DFT results

Q: What does r²SCAN+D4 give for hexagonal lithium iodate?
A: The V/N is 13.1 Å³ per atom.
Experimentally, LiIO3 (P63) has a volume of 13.44 Å³/atom (diffraction).

Q: What does PBE give for spinel tin nitride?
A: The V/N is 13.6 Å³ per atom.

Q: What does PBE give for NdAlSi [No. 109]?
A: The V/N is 21.7 Å³ per atom.

Task: estimate the r²SCAN result for NiMoF6 [No. 148].
Answer: V/N 12.6 Å³ per atom

Task: estimate the PBE result for V3Mo3SnSi [No. 146].
Answer: V/N 14.9 Å³ per atom

Q: What does r²SCAN give for KSnSb [No. 186]?
A: The V/N is 36.8 Å³ per atom.
Measurements on KSnSb (P63mc) find a volume of 35.89 Å³/atom (diffraction).

Task: estimate the r²SCAN result for Hf12Zr3N2 [No. 2].
Answer: V/N 20.3 Å³ per atom

Q: What does LDA give for Ti4C3N [No. 221]?
A: The V/N is 9.5 Å³ per atom.